[r2SCAN+rVV10] HfTe4V in P2/m: atomic volume = 28.1 Å^3/atom
[r2SCAN] Mn2O3Zn in C2/m: atomic volume = 10.4 Å^3/atom
[r2SCAN+U] FeNb2O6 in P42/mnm: atomic volume = 11.6 Å^3/atom [experiment: FeNb2O6 (Pbcn): volume 11.43 Å³/atom (diffraction)]
[HSE06] CsNd2CuSe3S in Cmcm: atomic volume = 28.5 Å^3/atom
[r2SCAN] YAgSe2 in P-421m: atomic volume = 24.6 Å^3/atom
[r2SCAN] AgCu2O4 in P21: atomic volume = 11.0 Å^3/atom
[r2SCAN+U] CrGa3O6 in P21/m: atomic volume = 10.5 Å^3/atom
[r2SCAN] HLi5O12W3 in P-1: atomic volume = 13.4 Å^3/atom